{"formula": "Ca2 Ge2 Mg1 Pb1", "sg": "P-4m2", "case": "+2.4% (110) biaxial strain", "xc": "r2SCAN meta-GGA", "remark": "doubtful", "density of states N(E) averaged over approximately EF ± 0.2 eV [states/eV per atom]": 0.157}
{"formula": "h-ScN", "xc": "DFT (PBE)", "remark": "without LO-TO splitting", "highest Γ-point phonon frequency [1/cm]": 496, "lab value": "ScN (Fm-3m): highest zone-centre phonon 340.7 cm⁻¹ (film, spectroscopic ellipsometry)"}
{"formula": "Hf1 Ta3", "sg": "Cmmm", "xc": "DFT (PBEsol)", "density of states N(E) averaged over approximately EF ± 0.2 eV [states/eV per atom]": 1.476}
{"formula": "Ag1 I2 Rb1", "sg": "P-3m1", "case": "at 3 gigapascals", "xc": "WC", "cell volume per atom [Å³/atom]": 32.6}
{"formula": "As1 Ba2 S6 Sb1", "sg": "Fm-3m", "xc": "PET-OMat-S (machine-learned potential)", "remark": "without LO-TO splitting", "highest Γ-point phonon frequency [1/cm]": 294}
{"formula": "Li2TiO3", "sg": "C2/c", "xc": "optB88-vdW", "remark": "doubtful", "hole effective mass (harmonic mean over directions) [m_e]": 1.291}
{"formula": "Cd3 Mg1 Se4", "sg": "Amm2", "xc": "revPBE", "electron effective mass [m_e]": 0.10}
{"formula": "Bi1 Ge1 S4 Sb1", "case": "two-dimensional structure", "xc": "HSE06@PBE", "theoretical lowest direct band-gap energy E_dir [eV]": 1.695}
{"formula": "21R-SiC", "case": "+1.5% uniaxial strain parallel to [0001]", "xc": "non-SCC DFTB (tight binding)", "cell volume per atom [Å³/atom]": 10.7, "lab value": "unstrained SiC (P3m1): volume 10.35 Å³/atom (diffraction)"}
{"formula": "InGa3Al2P6", "sg": "Pm", "case": "+1.5% uniaxial strain along [010]", "xc": "DFT (PBE)", "remark": "doubtful", "electron effective mass [m_e]": 0.21}
{"formula": "Hf1 O8 Si3", "sg": "P2", "case": "+1.5% (001) biaxial strain", "xc": "PET-OMat-S (machine-learned potential)", "strain energy [meV per atom]": 6.001, "average in-plane stress (tensile positive) [GPa]": 7.031}
{"formula": "Hf1 Nb1 Si4 Ti2", "sg": "Pmmm", "case": "+1.6% (100) biaxial strain", "xc": "PET-OMat-S (machine-learned potential)", "strain energy [meV per atom]": 4.866, "average in-plane stress (tensile positive) [GPa]": 3.145}
{"formula": "Hg2 Mg1 S2 Se1", "sg": "I-4m2", "xc": "PET-OMAD-S (machine-learned potential)", "lowest Γ-point phonon frequency excluding acoustic modes (imaginary reported as negative) [1/cm]": 20.66}
{"formula": "Al2 As1 Ga4 P5", "sg": "Pmm2", "case": "-0.5% uniaxial strain parallel to [010]", "xc": "GFN1-xTB (tight binding)", "cell volume per atom [Å³/atom]": 22.2}
{"formula": "Ca2 O6 Sn1 Zr1", "sg": "P4/mmm", "case": "at 8 gigapascals", "xc": "GLLB-SC", "theoretical lowest direct band-gap energy E_dir [eV]": 6.158}
{"formula": "Co1 Pd1", "sg": "P-6m2", "xc": "revPBE", "magnetization M [Bohr magnetons per atom]": 1.11, "lab value": "Co1 Pd1 (alloy, Fm-3m): saturation moment per atom 1.165 μB (magnetic induction)"}
{"formula": "CoNi2Cu", "sg": "Cmmm", "xc": "DFT (PBE)", "cell parameter a [angstrom]": 5.050, "b lattice parameter [angstrom]": 7.066, "cell length c [angstrom]": 2.498, "density [g/cm^3]": 8.935, "mean nearest-neighbor separation [angstrom]": 2.498}
{"formula": "GaSiGe2", "sg": "P2", "xc": "DFT (PBEsol)", "remark": "doubtful: it includes the strain energy of another functional's geometry", "E_f [eV per atom]": 0.17}
{"formula": "Hf1 Nb1 O6 Sr2", "sg": "I4/m", "xc": "SevenNet-0 (machine-learned potential)", "E_f [eV per atom]": -3.07}
{"formula": "Br2 K1 Na1", "sg": "P-3m1", "xc": "r2SCAN meta-GGA", "density [g/cm^3]": 2.981, "mean nearest-neighbor separation [angstrom]": 3.085, "cell parameter a [angstrom]": 4.331, "cell length c [angstrom]": 7.610, "mean distance between the sodium site and the 6 closest atoms [angstrom]": 3.023}
{"formula": "As1 Zr1", "sg": "Fm-3m", "case": "+1.5% (001) biaxial strain", "xc": "DFT (PBE)", "density [g/cm^3]": 6.601, "mean nearest-neighbor separation [angstrom]": 2.720, "shortest center-to-vertex distance in the Zr coordination polyhedron [angstrom]": 2.720, "maximum first-shell Zr–neighbour separation r_max [angstrom]": 2.772, "out-of-plane strain normal to (001) [%]": -0.413}
{"formula": "Mo1 W1", "sg": "Cmmm", "case": "+2% (100) biaxial strain", "xc": "EAM (force field)", "cell volume per atom [Å³/atom]": 16.2}
{"formula": "HfTa2C3", "sg": "C2/m", "case": "-3% uniaxial strain along [010]", "xc": "PET-OMat-S (machine-learned potential)", "strain energy [meV per atom]": 15.00, "σ (uniaxial, tension positive) [GPa]": -14.09}
{"formula": "MgZnO2", "sg": "R-3m", "case": "-3% biaxial strain in the (0001) plane", "xc": "r2SCAN meta-GGA", "ε∞ (isotropic average)": 3.659}
{"formula": "Li1 Nb1 O2", "sg": "P63/mmc", "xc": "DFT (PBEsol)", "static dielectric constant ε0": 14.5}
{"formula": "WMo3N2", "sg": "C2/m", "case": "+2% biaxial strain in the (010) plane", "xc": "r2SCAN meta-GGA", "density of states N(E) averaged over approximately EF ± 0.4 eV [states/eV per atom]": 0.552, "strain energy [meV per atom]": 15.79, "average in-plane stress (tensile positive) [GPa]": 10.33}
{"formula": "Bi1 Ga2 In1 O6", "sg": "R-3", "case": "R-3 configuration, 100% heteroatomic pairs", "xc": "DFT (PBE)", "theoretical band gap Eg [eV]": 1.80}
{"formula": "Ge2 La1 Pd2", "sg": "I4/mmm", "case": "+2.25% shear deformation between [100] and [001]", "xc": "r2SCAN meta-GGA", "density of states N(E) averaged over approximately EF ± 0.2 eV [states/eV per atom]": 0.508, "strain energy [meV per atom]": 1.644, "shear stress τ [GPa]": 1.190}
{"formula": "rock-salt PbS", "xc": "PET-MAD-S 1.6 (machine-learned potential)", "isotropic shear modulus μ (Hill approximation) [GPa]": 27.56, "polycrystalline Young's modulus (Hill) [GPa]": 71.10, "stiffness matrix element C11 [GPa]": 130.4, "stiffness matrix element C12 [GPa]": 19.32, "stiffness matrix element C44 [GPa]": 16.53, "Poisson's ratio νH in the Hill approximation": 0.290, "lab value": "shear modulus 33 GPa (cubic, polycrystal, 293 K), Young's modulus 70.2 GPa (rock salt, ultrasonic sound velocity), C11 127 GPa (rock salt, 300 K), C12 29.8 GPa (300 K), C44 25 GPa (single crystal), Poisson's ratio 0.28 (300 K, ultrasonic pulse-echo)"}
{"formula": "Al1 Ga6 N7", "sg": "C2/m", "xc": "HSE06+D3(BJ)-ATM", "theoretical lowest direct band-gap energy E_dir [eV]": 2.257}
{"formula": "Al1 In1 N2", "sg": "R3m", "case": "+0.8% uniaxial strain parallel to [0001]", "xc": "PBE+D3", "cell volume per atom [Å³/atom]": 13.2}
{"formula": "BaSnO2S", "sg": "P4/mmm", "xc": "DFT (PBEsol)", "cell volume per atom [Å³/atom]": 17.7}